Q: What does GFN1-xTB (tight binding) give for MoSSe (space group P3m1) (remark: doubtful: it relaxed to a cell whose proportions differ from the given one's by over 8%)?
A: The energy relative to the P-6m2 order with 35% unlike pairs is 11.78 meV/atom.

Measurements on Pd (Fm-3m) find a volume of 14.71 Å³/atom (diffraction).
Task: estimate the GFN1-xTB (tight binding) result for dhcp Pd (space group P63/mmc).
Answer: volume 15.9 Å³/atom

Task: estimate the GGA-PBEsol result for B2 CdTm.
Answer: net magnetic moment 0.64 μB/atom

When CoTi (Pm-3m) is measured, the C12 is 129 GPa (rectangular parallelepiped resonance) and the C44 is 68 GPa (rectangular parallelepiped resonance).
Task: estimate the GGA-PBEsol result for B2 CoTi (space group Pm3̄m).
Answer: elastic constant C12 152.7 GPa, elastic constant C44 64.82 GPa, largest spin moment on one atom 0.706 μB, Poisson's ratio (Hill average) 0.364, longitudinal speed of sound in a polycrystal 5.990 km/s and transverse speed of sound in a polycrystal 2.767 km/s

Task: estimate the GGA-PBE result for EuGe₂Ni₂ (space group I4/mmm) (uniaxial ε_[110] = -1.5%, ε_⊥ = 0).
Answer: calculated band gap 0.00 eV

Task: estimate the LDA (VWN) result for HgSTeZn (space group Pmm2).
Answer: calculated band gap 0.00 eV

Q: What does DFT-LDA give for L12 Cu₃Pd (optimized from Pm-3m input geometry)?
A: The density of states within about 0.2 eV of the Fermi level is 0.343 states/eV per atom.

Q: What does r²SCAN give for Na₂NbO₆Ta (space group R3) (remark: without LO-TO splitting)?
A: The highest zone-center phonon frequency is 934 cm-1.

Q: What does DFT-LDA give for L10 FeNi (space group P4/mmm) (at 15 gigapascals) (remark: without LO-TO splitting)?
A: The highest zone-center phonon frequency is 336 cm-1.

Q: What does r²SCAN give for HfO₈Zr₃ (space group P1) (remark: doubtful: it includes the strain energy of another functional's geometry)?
A: The formation energy is -3.77 eV/atom.

Q: What does GGA-PBE give for AlBN₂ (space group Cm) (-0.8% (100) biaxial strain)?
A: The calculated smallest direct gap is 3.646 eV.

Task: estimate the GGA-PBEsol result for GaInN₃Sc (space group Cm) (-0.8% (100) biaxial strain).
Answer: volume 13.5 Å³/atom

Task: estimate the MACE-MPA-0 (machine-learned potential) result for Sc2O2Te (space group I4/mmm).
Answer: bulk modulus 83 GPa

As measured, Ti (β (bcc), Im-3m) at ambient pressure has a band gap of 0 eV (metallic, no gap).
Q: What does r²SCAN give for Ti (space group Im-3m) (at 10 GPa)?
A: The calculated band gap is 0.00 eV.

Task: estimate the GGA-PBEsol result for O₈TaTi₂V (space group Cm).
Answer: net magnetic moment 0.17 μB/atom

Q: What does GGA-PBE give for Al4PAs3 (space group Amm2)?
A: The bulk modulus is 71 GPa.

Task: estimate the GGA-PBE result for AuCuGe₂ (space group P3̄m1) ((101̄0) in-plane biaxial strain of +2%, no out-of-plane cell relaxation).
Answer: mean distance to the nearest neighbour 2.617 Å, shortest distance from Ge to its first shell of neighbours 2.593 Å and longest distance from Ge to its first shell of neighbours 2.763 Å

Experimentally, LaAlO3 (R-3c) has a formation enthalpy of -3588 kJ/mol for La2Al2O6 (298 K).
Task: estimate the PBE+D3(BJ) result for rhombohedral lanthanum aluminate (remark: doubtful: it includes the strain energy of another functional's geometry).
Answer: formation energy -3.43 eV/atom

Task: estimate the GGA-PBE result for Br₂ClNaSn (space group P4/mmm).
Answer: volume 37.7 Å³/atom

Experimentally, unstrained WS2 (3R, R3m) has an optical gap of 2.07 eV.
Task: estimate the SCAN result for 3R-tungsten disulfide ((101̄0) in-plane biaxial strain of +2%, no out-of-plane cell relaxation).
Answer: calculated band gap 1.12 eV

Q: What does r²SCAN give for AgCuInIr (space group Pmmm) (-1.5% (001) biaxial strain)?
A: The volume is 15.5 Å³/atom.

Q: What does r²SCAN give for MgO₇Zn₆ (space group C2/m) (at the lattice parameters of CdZn₆O₇)?
A: The calculated smallest direct gap is 1.591 eV.

Task: estimate the DFT-LDA result for Sb4S3Te3 (space group R3m).
Answer: formation energy -0.28 eV/atom

Q: What does GGA-PBEsol give for CsP₂S₆Tl (space group Imm2) (+1.2% (100) biaxial strain)?
A: The volume is 27.4 Å³/atom.

Q: What does PET-OMAD-S (machine-learned potential) give for Cu2Ni3Sn2 (space group Cm) (+1.2% biaxial strain in the (100) plane)?
A: The energy relative to the unstrained cell is 0.462 meV/atom and the mean in-plane stress, positive in tension is 0.379 GPa.

Task: estimate the rev-vdW-DF2 result for Mo₃S₃Se₅W (space group P3m1) (+1.6% (0001) biaxial strain) (remark: doubtful: the gap is so narrow that the bands may be inverted).
Answer: hole mass (harmonic mean over directions) 0.815 m_e

Q: What does r²SCAN give for GeHfO₇Sc₂ (space group Cm) ((001) in-plane biaxial strain of +2%, no out-of-plane cell relaxation)?
A: The energy relative to the unstrained cell is 10.16 meV/atom and the mean in-plane stress, positive in tension is 6.242 GPa.

Task: estimate the GGA-PBE result for NdRh3C (space group Pm-3m) (+0.75% biaxial strain in the (001) plane).
Answer: calculated band gap 0.00 eV

Task: estimate the GGA-PBEsol result for ZrRu2Nb2N5 (space group Imm2) (at 15 GPa).
Answer: calculated band gap 0.00 eV

Q: What does SevenNet-0 (machine-learned potential) give for CaO₆PbSn₂ (space group P4/mmm)?
A: The elastic constant C44 is 67.51 GPa, the Poisson's ratio (Hill average) is 0.276, the longitudinal speed of sound in a polycrystal is 6.065 km/s, the transverse speed of sound in a polycrystal is 3.372 km/s and the elastic Debye temperature is 467.1 K.

Measurements on Ga2O3 (C2/m) find a volume of 10.44 Å³/atom (273 K, diffraction).
Q: What does GGA-PBEsol give for Rh2O3(II)-type gallium oxide?
A: The volume is 9.5 Å³/atom.

Q: What does PBEsol+U give for MoO₉S₂ (space group P4/mmm)?
A: The calculated band gap is 0.00 eV.